LaPd4In2 [I4/mmm]; HSE (remark: doubtful: it includes the strain energy of another functional's geometry); ΔEf: -0.90 eV per atom
MoCuAl2 [P4/mmm, tetragonal]; r²SCAN; ΔEf: -0.26 eV per atom
Ba2RhNi2 [R-3m, rhombohedral]; r²SCAN; ΔEf: -0.13 eV per atom
Heusler HfPd2Sn; optB88-vdW (remark: doubtful: it includes the strain energy of another functional's geometry); ΔEf: -0.58 eV per atom
SnHg3Se4 [I-42m]; r²SCAN; ΔEf: -0.19 eV per atom
Ti8Fe3CoIn4 [P1, triclinic]; BEEF-vdW (remark: doubtful: it includes the strain energy of another functional's geometry); ΔEf: -0.19 eV per atom
CaMgLa4Se6 [P2/m, monoclinic]; MS-PBEl; ΔEf: -1.86 eV per atom
lithium chloride [F-43m, cubic]; DFT-LDA; ΔEf: -1.99 eV per atom; vs measured: LiCl (Fm-3m): formation enthalpy -408.5 kJ/mol (compiled standard enthalpy)
HfAs [Cmcm]; MS0 (remark: doubtful: it includes the strain energy of another functional's geometry); ΔEf: -0.99 eV per atom
Ca2Sr6NiPd [Amm2]; OFR2 (remark: doubtful: it includes the strain energy of another functional's geometry); ΔEf: -0.12 eV per atom
CaSnGe3O9 [C2]; r²SCAN; ΔEf: -2.09 eV per atom
Pd3AgTe [P21/m]; HSE (remark: doubtful: it includes the strain energy of another functional's geometry); ΔEf: -0.37 eV per atom